Calculated properties

Ga2NSb (P3m1), at 15 GPa / PET-OMat-S (machine-learned potential) / volume: 16.2 Å^3/atom
MoMnFeZn (F-43m) / PET-OMat-S (machine-learned potential) (remark: without LO-TO splitting) / highest phonon wavenumber at q = 0 (without LO–TO splitting): 250 cm^-1
HfSiO4 (I41/amd), +1% uniaxial strain along [001] / MACE-MPA-0 (machine-learned potential) / total energy per atom referenced to zero strain: 1.369 meV per atom / applied uniaxial stress (σ > 0 for tension): 3.965 GPa
BaPbHf2O6 (Pmm2), [001]–[010] shear strain: +2.25% / PBEsol (remark: without LO-TO splitting) / highest phonon wavenumber at q = 0 (without LO–TO splitting): 742 cm^-1
Ti3Pd2PtIn3 (P-62m) / r²SCAN / unit-cell parameter a: 7.632 Å / c: 3.137 Å / calculated density: 9.401 g cm⁻³ / nearest-neighbor distance averaged over all atoms: 2.765 Å / d_min(Pd–first shell): 2.712 Å / longest Pd bond length in the first coordination shell: 3.137 Å
Ge3Sn4C3 (R3m), under 5 GPa / BEEF-vdW / mean density of states in a window of roughly ±0.2 eV centred on EF: 0.288 states/eV per atom
AgGaS2 (R-3m) / HISS / effective mass of electrons: 0.33 m₀
Ga2BPAs2 (Imm2) / GW (G₀W₀@r²SCAN) / calculated smallest direct gap: 1.293 eV
beta-PbO (Pbcm), (100) in-plane biaxial strain of +1.2% / r²SCAN+rVV10 / unit-cell parameter a: 5.882 Å / unit-cell edge length b: 5.569 Å / c: 4.778 Å / calculated density: 9.473 g cm⁻³ / nearest-neighbor distance averaged over all atoms: 2.231 Å / d_min(O–first shell): 2.231 Å; vs measured: PbO (Pbcm): a = 5.893, b = 5.49, c = 4.753 Å (diffraction, on the paper's own axes); unstrained PbO (yellow, Pbcm): density = 9640 kg/m³ (298 K)
LuSe2 (C2/m) / PBEsol / arithmetic mean of the Voigt and Reuss shear moduli: 21.62 GPa / Young's modulus (Voigt–Reuss–Hill average): 55.21 GPa / polycrystalline Poisson's ratio ν (Hill average): 0.277 / aggregate compressional wave velocity VP: 3.122 km/s / polycrystalline transverse sound velocity: 1.733 km/s
Ga2AlN2P (Imm2) / PET-MAD-S 1.6 (machine-learned potential) / incompressibility: 142 GPa
PtCo2Ge4 (R-3m) / PBEsol / formation energy: -0.30 eV per atom